Calculated properties

| crystal | space group | system | functional | result | experimental value |
|---|---|---|---|---|---|
| Ga2Ge2Y | No. 164 | - | MACE-MPA-0 (machine-learned potential) | bulk modulus B 59 GPa | - |
| KAu | Cmcm | - | ωB97X | calculated minimum direct band gap 3.344 eV | - |
| YScZn6 | P4/mmm | - | HSE | frequency of the lowest Γ-point optical mode (negative values denote imaginary frequencies) 55.04 cm^-1 | - |
| Hg2SiGeP4 | I-4 | - | LDA | atomic volume 20.9 Å³ per atom | - |
| CaO6PbW | No. 149 | on the lattice of SrPbWO6 | r²SCAN | frequency of the lowest Γ-point optical mode (negative values denote imaginary frequencies) -29.27 cm^-1; direction-averaged optical dielectric constant 4.845; polarization-averaged long-wavelength refractive index 2.201 | - |
| Sc2BiO2 | I4/mmm | on the lattice of Y2BiO2 | GGA-PBEsol | average nearest-neighbor distance 2.426 angstrom; average distance from the Sc site to its 4 nearest neighbors 2.121 angstrom | - |
| B2Ta | No. 194 | - | HISS | near-Fermi-level density of states (DOS, window half-width ≈ 0.4 eV) 0.076 states/eV per atom; GH 273.1 GPa; modulus of elasticity (Hill average) 635.7 GPa; elastic tensor component C11 641.0 GPa; elastic tensor component C12 136.3 GPa; elastic tensor component C13 137.3 GPa | B2Ta (P6/mmm): shear modulus 228 GPa (powder), Young's modulus 478 GPa (ceramic, 298 K, extrapolated to zero porosity) |
| ordered HgS0.25Te0.75 | No. 156 | - | GGA-PBEsol | elastic tensor component C44 11.24 GPa; isotropic Poisson ratio (VRH) 0.365; isotropic aggregate VP 2.793 km s⁻¹; polycrystalline shear wave velocity 1.286 km s⁻¹; ΘD (elastic) 135.7 K | - |
| Ba2Ge3Mg4SiSr2 | No. 107 | - | HSE | calculated band-gap energy 0.00 eV | - |
| Al5N2PAs2 | Cm | - | r²SCAN | E_f -0.76 eV/atom | - |
| Al4As4HgSe | No. 160 | - | r²SCAN0 | calculated minimum direct band gap 2.813 eV | - |
| AlCuRu2 | No. 225 | - | PET-OMat-S (machine-learned potential) | atomic volume 13.3 Å³ per atom | - |